HSE06 predicts that monoclinic In2GaScAl2N6 [Cm] (remark: doubtful: it includes the strain energy of another functional's geometry) has an enthalpy of mixing ΔH_mix from the P31m end members In2GaAl3N6 and In2GaSc3N6 of -12.39 meV/atom. PBE+D3(BJ) predicts that a sheet of WMoSe3Te [C2/m] (1 layer) has a heat of formation of -0.38 eV/atom. PBE+D3(BJ) predicts that a freestanding sheet of monoclinic ordered W0.5Mo0.5Se2 [C2/m] (1L) has a ⟨d_NN⟩ of 2.534 Å, a thickness excluding van der Waals radii of 3.364 Å, a unit cell dimension a of 3.285 Å and a lattice parameter b of 5.692 Å. GGA-PBEsol predicts that tetragonal ordered In0.5Ga0.5Bi(001) surface [P-4m2] (14.2-Å-thick slab) (remark: doubtful: the k-mesh, or the interpolation on it, may be too coarse) has a density of states within about 0.2 eV of the Fermi energy of 0.310 states/eV per atom. SevenNet-l3i5+D3(BJ) (machine-learned potential) predicts that orthorhombic MgSn3O4 [Pmm2] has a V/N of 17.5 A^3/atom. GGA-PBEsol gives the (111) surface of MoIr3 [Pm-3m] (6.7 Å film) a surface formation energy of 2.68 J/m2. LDA gives a neutral magnesium vacancy defect (VMg) (4-fold site) in rhombohedral Mg2AsI [R3m] (supercell of 28 atoms) (remark: doubtful: the moment doesn't fit the electron count, so bands are partly filled on this k-mesh) a total spin moment m_s of the cell of 1 Bohr magnetons and a largest single-site spin moment (m_max) of 0.755 Bohr magnetons. PBE+D3(BJ) predicts that Bi8Te5Se [P2/m] has a V/N of 33.2 A^3/atom. MACE-MPA-0 (machine-learned potential) predicts that a neutral O vacancy (site 3 of 3) in SiO2 [Ima2] (36-atom cell, O-rich) has an E_form of 5.80 eV. GGA-PBEsol predicts that half-Heusler HfNiSi (remark: without LO-TO splitting) has a top zone-centre optical mode of 310 cm^-1. r²SCAN gives lead on the aluminum site (PbAl) (site 3 of 3) in trigonal ordered Ga0.5Al0.5As [P3m1] (substitution level 1/12) (remark: doubtful: the moment doesn't fit the electron count, so bands are partly filled on this k-mesh) a theoretical energy of the lowest unoccupied state relative to the highest occupied state of 0.000 eV and a theoretical width of the largest electronic gap close to E_F of 0.229 eV. HSE06@PBE predicts that a freestanding sheet of monoclinic ordered MoS1.5Se0.5 [Cm] (1L) (remark: doubtful) has a conduction band minimum below the vacuum level of 3.86 eV. SCAN gives cubic Sn5C3 [P-43m] a density of states within about 0.4 eV of the Fermi energy of 0.257 states/eV per atom. GGA-PBEsol gives cubic zirconium(IV) carbide(001) surface (14.0-Å-thick slab) a ⟨d_NN⟩ of 2.288 Å, a height difference between the highest and lowest nuclei in the film of 11.66 Å and a minimum interatomic distance of 2.228 Å. PET-OMat-S (machine-learned potential) gives CsCl-type HfRu(110) surface (13.6-Å-thick slab) a surface formation energy of 2.17 J/m2. r²SCAN predicts that the (100) surface of BaPtSi3 [I4mm] (8.8 Å film) has a ⟨d_NN⟩ of 2.608 Å, a height difference between the highest and lowest nuclei in the film of 7.077 Å and a minimum interatomic distance of 2.354 Å. optB88-vdW predicts that tantalum on the niobium site (Ta_{Nb}) (site 1 of 2) in hexagonal Nb2VN3 [P-6m2] (x_Ta = 25%) has a density of states within about 0.4 eV of the Fermi energy of 0.196 states/eV per atom. GGA-PBEsol gives rhombohedral ordered Cd0.2Hg0.8Te(11-20) surface [R3m] (4.6-Å-thick slab) a theoretical bandgap energy of 1.39 eV. Measurements on bulk Cd0.2Hg0.8Te (alloy, F-43m) find a band gap of 0.15 eV (295 K, standard empirical value). LDA gives orthorhombic disilver selenide(100) surface [Cmcm] (6.8-Å-thick slab) a ⟨d_NN⟩ of 2.523 Å, a height difference between the highest and lowest nuclei in the film of 5.121 Å and a minimum interatomic distance of 2.485 Å. LDA predicts that a neutral C vacancy (6-fold site) in rhombohedral Al4C3 [R-3m] (under +1.5% of biaxial strain in the (0001) plane, 49-atom cell, Al-rich) (remark: doubtful: it includes the strain energy of another functional's geometry) has an E_form of 2.40 eV. MACE-MPA-0 (machine-learned potential) predicts that Ag2AlGaSe4 [I-4] has an isotropic aggregate V_S of 1.773 km/s and a Debye temperature from elastic wave velocities of 201.4 K. GGA-PBE predicts that monoclinic ordered In0.25Ga0.75P [Cm] has an electron band mass of 0.11 mₑ. r²SCAN gives the (0001) surface of SnO2 [P3121] (10.4 Å film) (remark: doubtful: it includes the strain energy of another functional's geometry) a surface formation energy of 0.71 J/m2. r²SCAN predicts that tetragonal germanium(001) surface [P43212] (5.3-Å-thick slab passivated with hydrogen) has an ionization potential of 5.42 eV. PBE+D3 gives zinc blende gallium monophosphide(110) surface [F-43m] (21.1-Å-thick slab) (remark: doubtful: it includes the strain energy of another functional's geometry) a surface formation energy of 0.97 J/m2. As measured, it has a surface energy of 0.94 J/m² ((110) face, fracture energy, fracture experiments). revPBE predicts that tetragonal MoGeSi(110) surface [I4mm] (9.2-Å-thick slab) has a density of states within about 0.2 eV of the Fermi energy of 0.517 states/eV per atom. GGA-PBEsol predicts that rhombohedral Co4SbAs3S4 [R3] has a V/N of 14.4 A^3/atom. r²SCAN predicts that a neutral C interstitial in ZrTa2C3 [Pmmn] (24-atom cell) has a density of states within about 0.4 eV of the Fermi energy of 0.240 states/eV per atom. PBEsol+D3(BJ) predicts that orthorhombic Ga2AlAsSb2(100) surface [Imm2] (8.6-Å-thick slab) has a theoretical min. direct gap of 0.468 eV. r²SCAN gives vanadium on the hafnium site (site 1 of 2) in monoclinic Hf2Si3C5 [Cm] (substitution level 1/6) a total spin moment m_s of the cell of 1 Bohr magnetons and a largest single-site spin moment (m_max) of 0.572 Bohr magnetons. LDA predicts that orthorhombic PtSn4(110) surface [Ccce] (11.2-Å-thick slab) (remark: doubtful: it includes the strain energy of another functional's geometry) has a surface formation energy of 0.81 J/m2. r²SCAN predicts that the (100) surface of Mg5Se2Te3 [C2/m] (13.7 Å film) has a conduction band minimum below the vacuum level of 3.67 eV.